Computed values

rhombohedral Bi3Se4 [No. 166] / r2SCAN+D4 / magnetic moment: 0.00 μB/atom
monoclinic CaAlCrO4 [No. 11], (010)-oriented surface / DFT-r2SCAN / surface energy: 1.16 J/m2
orthorhombic Th3GeSi4 [No. 38] / DFT-HSE06 / volume: 21.8 Å³/atom
rhombohedral Li3GeSe3 [No. 148] / r2SCAN+rVV10 / shear modulus: 10 GPa / Young's modulus: 27 GPa
hexagonal Ni2SbTe [No. 187] / DFT-r2SCAN / bulk modulus: 114 GPa
orthorhombic Ag2CdGeS4 [No. 33] / DFT-HSE06 / theoretical least direct gap: 2.04 eV / theoretical band gap with spin-orbit coupling: 2.02 eV [measured: band gap = 2.32 eV (UV/vis/NIR diffuse reflectance), band gap = 2.32 eV (orthorhombic, Pna2_1)]
rhombohedral MnRh2GaAl3 [No. 160] / DFT-r2SCAN / largest atomic moment: 3.50 μB / magnetisation: 0.00 T / size of the spin polarisation at Fermi level: 0.00 % / lead of parallel spins over the best other order: -14 meV per magnetic atom
Th3Te [C2/m], no spin / DFT-r2SCAN / theoretical band gap: 0.00 eV
trigonal Cs2Sc4O7 [No. 162] / r2SCAN+rVV10 / volume: 15.2 Å³/atom
monoclinic CsInSb [No. 12] / DFT-HSE06 / theoretical least direct gap: 1.00 eV / theoretical band gap with spin-orbit coupling: 0.65 eV
tetragonal Co2Pt9 [No. 139] / DFT-r2SCAN / formation energy: -0.08 eV/atom
TaFeAl [Cmcm] / DFT-r2SCAN / bulk modulus: 174 GPa